crystal	symmetry	case	theory	remark	V/N [Å³ per atom]	observed
ordered Mg0.5Zn0.5O	P4/nmm	(2+2) SL	r2SCAN	-	9.5	-
2H-CuScO2	-	-	PET-OMat-S+D3(BJ) (machine-learned potential)	-	12.7	volume 12.79 Å³/atom (250 K, diffraction)
orthorhombic GeS	Pnma	+0.8% uniaxial strain along [001]	rVV10	-	22.2	unstrained GeS (Pnma): volume 20.48 Å³/atom (diffraction)
ordered W0.25Mo0.75Ru	P-6m2	-	HSE06	-	14.3	-
VWMoSi6	Fmm2	-	HSE06	-	13.0	-
AcF2I	P-3m1	uniaxial strain ∥ [1-100]: -1.6%	r2SCAN+D3(BJ)	-	24.0	-
ZrC	P6/mmm	-	r2SCAN	-	13.7	ZrC (Fm-3m): volume 12.98 Å³/atom (298 K, diffraction)
GaNiP	F-43m	-	PBEsol	-	13.8	-
RhLi2CsCl6	R-3	-	r2SCAN	-	27.5	-
Be4Mg2SeS5	P1	-	optB86b-vdW	-	17.4	-
TiAg2BaF8	P2/m	(100) in-plane biaxial strain of +0.75%	PBEsol+U	-	15.5	-
InGeSbTe3	P3m1	-	PBEsol	-	29.1	-
CdSn3O4	Amm2	+2% biaxial strain in the (001) plane	rVV10	-	18.8	-
Sc2IrSn	P4/mmm	-	PBEsol	-	19.2	-
CrTi2	Cmcm	-	AM05	-	14.5	-
PbTi2O2	I4/mmm	-	r2SCAN	-	14.8	-
Ag4OSe	P4mm	-	LDA	doubtful: it relaxed to a cell whose proportions differ from the given one's by over 8%	19.0	-
SbSe	P-3m1	-	r2SCAN+rVV10	-	27.9	-
GaIn2P3	I-4m2	at p = 4 GPa	optB88-vdW	-	23.6	-
ordered Si0.5Ge0.125Sn0.375	P-43m	-	HSE06	-	25.6	-
ordered Sn0.5Ge0.5	P-6m2	uniaxial strain ∥ [0001]: +0.75%	r2SCAN+SOC	-	28.9	-
ordered Si0.5Sn0.5	Pmma	-	GFN1-xTB (tight binding)	-	26.9	-
CdIn2S4	I4/m	-	r2SCAN	-	26.1	CdIn2S4 (Fd-3m): volume 22.48 Å³/atom (diffraction)
AlIn2NAs2	P3m1	-	HSE06	-	21.8	-